Calculations on neutral V_Mo in Mo1 N2 Na4 O2 in P-1 (36-atom cell, from the pure elements) with r2SCAN meta-GGA yield a formation energy of 6.34 eV. Calculations on Sb substituting for Pb in HPb2PF10 in P-1 (1 in 4) with r2SCAN meta-GGA (remark: doubtful: differences from other cells or methods may come from unequal k-meshes, smearings or other settings) yield a largest spin moment on one atom of 0.195 μB. With DFT (PBEsol), we obtain for neutral V_Bi in As2 Bi1 Sc4 in P21/m (28-atom cell, from the pure elements) a formation energy of 3.10 eV. Calculations on Bi2 Ga1 Hf6 in P-62m with DFT (PBEsol) yield an elastic constant C33 of 152.2 GPa, an elastic constant C44 of 65.42 GPa, a Poisson's ratio (Hill average) of 0.298, a longitudinal speed of sound in a polycrystal of 3.770 km/s, a transverse speed of sound in a polycrystal of 2.022 km/s and an elastic Debye temperature of 242.1 K. Calculations on Al1 Co3 Hf2 in P63/mmc with r2SCAN meta-GGA (remark: without LO-TO splitting) yield a highest zone-center phonon frequency of 407 cm⁻¹. With rVV10, we obtain for Mo_Zr in Te4 Ti1 Zr1 in P2/m (1 in 4) a lattice constant a of 6.689 Å, a lattice constant b of 3.882 Å, a lattice constant c of 6.734 Å, a mean distance from the doped site to its 6 nearest neighbours of 2.836 Å and a change in volume per atom of -1.871 %. With DFT (PBEsol), we obtain for Cs4CrSe4 in I-42m a largest spin moment on one atom of 1.987 μB. Experiment gives bulk TaSe2 (P63/mmc) a band gap of 0 eV (a metal, no gap). Calculations on a sheet of TaSe2 in R-3m (3 layers) with HSEsol yield a theoretical band gap of 0.00 eV. Calculations on Co_Ni in C2 In1 Nb4 Ni1 in P-6m2 (1 in 4) with r2SCAN meta-GGA yield a lattice constant a of 3.139 Å, a lattice constant c of 13.61 Å, a mean distance from the doped site to its 6 nearest neighbours of 2.603 Å and a change in volume per atom of -0.278 %. With r2SCAN meta-GGA, we obtain for the (101) surface of Eu1 Fe2 Si2 in I4/mmm (3.6 Å film) (remark: doubtful: it includes the strain energy of another functional's geometry) a surface energy of 1.70 J/m². Calculations on Si_Ge in Ge1 In4 La3 in I4/mcm (1 in 4) with PET-OMat-S (machine-learned potential) yield a substitution energy of 0.46 eV. With vdW-DF3-opt2, we obtain for the (101) surface of Pd4 Rh1 Y5 in P4/mmm (13.5 Å film) a theoretical band gap of 0.00 eV. Calculations on the (11-20) surface of C4 Hf1 Si2 W1 in P3m1 (4.8 Å film) with DFT (PBEsol) yield a density of states within about 0.2 eV of the Fermi level of 0.297 states/eV per atom. With optB88-vdW, we obtain for Ag1 Au1 Ga6 Ti8 in I4/mmm (remark: doubtful: it includes the strain energy of another functional's geometry) a formation energy of -0.39 eV per atom. Calculations on the (100) surface of In1 Sn3 in I4/mmm (4.7 Å film) with r2SCAN meta-GGA (remark: doubtful) yield a density of states within about 0.2 eV of the Fermi level of 0.365 states/eV per atom. Calculations on the (10-11) surface of Ag2 Li2 P2 Sr1 in R-3m (3.7 Å film) with HSE06 hybrid DFT yield a theoretical band gap of 0.64 eV. With MS-B86bl, we obtain for C1 N5 Nb4 Ta2 in C2/m a density of states within about 0.4 eV of the Fermi level of 0.278 states/eV per atom. With r2SCAN meta-GGA, we obtain for Ag1 As1 Li2 S4 in I-42m a hole mass (harmonic mean over directions) of 1.288 m_e, a shear modulus (Hill average) of 14.56 GPa, a Young's modulus (Hill average) of 38.91 GPa, an elastic constant C11 of 57.29 GPa, an elastic constant C12 of 37.26 GPa and an elastic constant C13 of 32.88 GPa. With HISS, we obtain for the (110) surface of Al1 Mg4 Sc5 in P4/mmm (5.0 Å film) (remark: doubtful: it includes the strain energy of another functional's geometry) a surface energy of 1.17 J/m². Calculations on MgNiO2 in P-6m2 with r2SCAN meta-GGA yield a volume of 10.8 Å³ per atom. With optB88-vdW, we obtain for Ba3Ge2Si2 in Immm a density of states within about 0.4 eV of the Fermi level of 0.539 states/eV per atom. With HSE06 hybrid DFT, we obtain for Pt_In in Ni3Sn-type Ni3In (1 in 6) a density of states within about 0.4 eV of the Fermi level of 0.293 states/eV per atom, a spin polarisation near the Fermi level of -16.53 % and a largest spin moment on one atom of 0.896 μB. Calculations on the (100) surface of CdHg4S2Se3 in Imm2 (6.4 Å film) with HISS yield a theoretical band gap of 1.89 eV. Calculations on C_N in Al1 N1 Sc2 in P63/mmc (12.5% C) with r2SCAN meta-GGA yield a lattice constant a of 3.217 Å, a lattice constant c of 14.54 Å, a mean distance from the doped site to its 6 nearest neighbours of 2.243 Å and a change in volume per atom of 1.021 %. Calculations on Hf3 N8 Ti1 Zr3 in R-3m with r2SCAN+SOC (remark: doubtful) yield a density of states within about 0.4 eV of the Fermi level of 0.212 states/eV per atom. With DFT (PBEsol), we obtain for the (001) surface of O4 Ti1 Zr1 in P21 (10.2 Å film) a surface energy of 2.52 J/m². Calculations on the (110) surface of Ag2 Ca3 Zn1 in P4/mmm (5.1 Å film) with r2SCAN meta-GGA yield a mean distance to the nearest neighbour of 2.987 Å, a distance between the film's outermost nuclei of 2.928 Å and a shortest distance between two atoms of 2.977 Å. Calculations on the (100) surface of S1 Se2 Zn3 in I-4m2 (7.8 Å film) with DFT (PBEsol) yield an electron affinity of 3.74 eV. Calculations on neutral Zn_Te (site 4 of 4) in Se1 Te4 Zn5 in Cm (30-atom cell) with r2SCAN meta-GGA yield a mean outward shift of the defect site's first shell of neighbours of -0.195 Å and a largest shift of a host atom of 0.894 Å. Calculations on the (11-20) surface of Ac1 Cu1 F6 in R-3m (10.7 Å film) with HSE06 hybrid DFT yield a surface energy of 0.33 J/m². Calculations on the (11-20) surface of Ba1 Mn1 O6 W1 in P312 (5.1 Å film) with HSE06 hybrid DFT yield a net magnetic moment of 0.33 μB per atom. With DFT-LDA, we obtain for the (010) surface of Sc4STe5 in C2/m (7.8 Å film) (remark: doubtful: it includes the strain energy of another functional's geometry) a surface energy of 0.65 J/m².